Simulation summary

Task: estimate the DFT-LDA result for TlSe-type STl.
Answer: energy of formation -0.2 eV per atom
When it is measured, the formation enthalpy is -52.72 kJ/mol (298 K).

Task: estimate the optB86b-vdW result for grossular garnet Al₂Ca₃O₁₂Si₃.
Answer: isotropic shear modulus 102 GPa, isotropic Young's modulus 253 GPa, isotropic Poisson's ratio 0.240, elastic constant C11 308 GPa, elastic constant C12 89.3 GPa and elastic constant C13 89.3 GPa
As measured, it has a shear modulus of 107 GPa (cubic garnet, single crystal, resonant ultrasound spectroscopy), a Poisson's ratio of 0.237 (grossular garnet, 300 K, isotropic average from elastic moduli), a C11 of 321.7 GPa (grossular, garnet, single crystal, 298 K, 99 mol% grossular) and a C12 of 91.2 GPa (grossular, garnet, single crystal, 298 K, 99 mol% grossular).

Q: What does HSEsol give for fluorite O₂U?
A: The spin moment of U is 1.69 μB.
As measured, it has an ordered moment of 1.8 μB (fluorite, for U, 0 K).

Task: estimate the revPBE+D3 result for 1:2 ordered perovskite Ba₃MgO₉Ta₂.
Answer: energy of formation -3.0 eV per atom

Task: estimate the vdW-DF-cx result for zinc-blende InSb (space group F-43m).
Answer: bulk modulus 42 GPa
Experimentally, it has a bulk modulus of 47 GPa (zincblende).

Task: estimate the revPBE result for 2H-MoSe₂ (remark: it relaxed far from the starting structure).
Answer: calculated band gap 1.4 eV
Measurements on it find a band gap of 1.1 eV (n-type).

Q: What does vdW-DF2 give for BiGeRbS₄ (space group P2₁/c, #14)?
A: The volume is 30 Å³ per atom.
Measurements on it find a volume of 27.41 Å³/atom (153 K, diffraction).

Task: estimate the HSE06+D3 result for Ni₃Sn₄ (space group C2/m, #12).
Answer: elastic constant C33 206 GPa, elastic constant C44 87.4 GPa and elastic constant C66 59.8 GPa

Task: estimate the r2SCAN+D4 result for H₂O₂Sr (space group Pnma, #62).
Answer: energy of formation -2.0 eV per atom
Measurements on it find a formation enthalpy of -969 kJ/mol.

Task: estimate the RPBE result for AuCu3-type Al₃U.
Answer: spin moment of U 2.12 μB

Task: estimate the BEEF-vdW result for double perovskite Cl₆Cs₂FeNa.
Answer: lattice constant a 10.621 Å
Experimentally, it has a = 10.34 Å (295 K, powder X-ray diffraction).

Q: What does r2SCAN0 give for ClNbO₈Pb₂Se₂ (space group P2₁, #4)?
A: The lattice constant a is 8.665 Å, the lattice constant b is 5.403 Å, the lattice constant c is 10.762 Å and the cell angle β is 112.56 degrees.

Task: estimate the r2SCAN+rVV10 result for alpha-NiS.
Answer: calculated least direct gap 0.96 eV

Task: estimate the BLYP result for honeycomb IrLi₂O₃ (remark: without LO-TO splitting).
Answer: top optical phonon 629 cm⁻¹
In experiments on IrLi2O3 (C2/m), the highest zone-centre phonon is 640 cm⁻¹ (powder, micro-Raman).

Q: What does OFR2 give for MgCu2 (space group Fd-3m)?
A: The volume is 14 Å³ per atom.
Experimentally, it has a volume of 14.42 Å³/atom (diffraction).

Task: estimate the HSEsol result for AlGeNa (space group P4/nmm, #129).
Answer: volume 21 Å³ per atom
As measured, it has a volume of 21.46 Å³/atom (diffraction).